Computed values

At the DFT (PBEsol) level, ordered Sr0.8Ba0.2S in I4/mmm (remark: without LO-TO splitting) shows a highest-frequency Γ mode without LO–TO splitting of 262 1/cm.

At the DFT (PBEsol) level, Ni8CrV in P4/m (+2.4% biaxial strain in the (001) plane) shows an average DOS within approximately ±0.2 eV of the Fermi level of 1.306 states/eV per atom, an E_strain of 9.573 meV/atom and a mean in-plane stress σ_∥ (positive = tensile) of 5.726 GPa.

At the DFT (PBEsol) level, CdPt2Si2 in C2/m (on the lattice of MgPt2Si2) shows a wavenumber of the lowest-lying optical phonon at the Brillouin zone centre (negative if imaginary) of 68.76 1/cm.

According to DFT (LDA), ordered ScP0.5As0.5 in R-3m has a cell volume per atom of 18 Å3/atom.

According to PET-OMat-S (machine-learned potential), α′-InAg3 (remark: without LO-TO splitting) has a highest-frequency Γ mode without LO–TO splitting of 138 1/cm.

At the AM05 level, AuCa2Sb in P4/mmm shows an average DOS within approximately ±0.2 eV of the Fermi level of 0.302 states/eV per atom and an average Fermi velocity of 6.648 10⁵ m/s.

According to MACE-MPA-0 (machine-learned potential), Cu2Ni3Y in P6/mmm (+0.75% biaxial strain in the (0001) plane) has a cell volume per atom of 14 Å3/atom.

According to PBEsol+D3(BJ), SnSrO3 in Cmcm has a cell volume per atom of 13 Å3/atom. Experimentally, SnSrO3 (Pnma) has a volume of 13.13 Å³/atom (diffraction).

At the DFT (r2SCAN) level, CuRu2Mo3 in P4/mmm shows an ab-plane electron-phonon resistivity at 300 K of 16.62 μΩ·cm, a phonon contribution to the c-axis resistivity at 300 K of 36.48 μΩ·cm, a λ_e-ph of 0.930 and an average distance an electron travels between collisions at 300 K of 3.657 nm.

At the DFT (r2SCAN) level, Al3Li in Cmmm shows an average DOS within approximately ±0.2 eV of the Fermi level of 0.364 states/eV per atom, an average Fermi velocity of 11.31 10⁵ m/s, a direction-averaged Drude plasma frequency of 9.784 eV and a (ρλ)_avg over directions of 6.768 10⁻¹⁶ Ω m².

According to r²SCAN+SOC, SnCu2Te3 in Imm2 (remark: doubtful: it includes the strain energy of another functional's geometry) has a formation energy of -0.2 eV atom⁻¹. Experiment gives SnCu2Te3 (phase not stated) a formation enthalpy of -118.7 kJ/mol (298 K, EMF).

At the r²SCAN+SOC level, V2NbSi6 in C222 shows a formation energy of -0.5 eV atom⁻¹.